Computed values

| Compound | Symmetry | Theory | Mean atomic volume [Å^3/atom] | experiment |
|---|---|---|---|---|
| niobium monoboride | Pnma | r2SCAN meta-GGA | 11.4 | NbB (Cmcm): volume = 11.39 Å³/atom (diffraction) |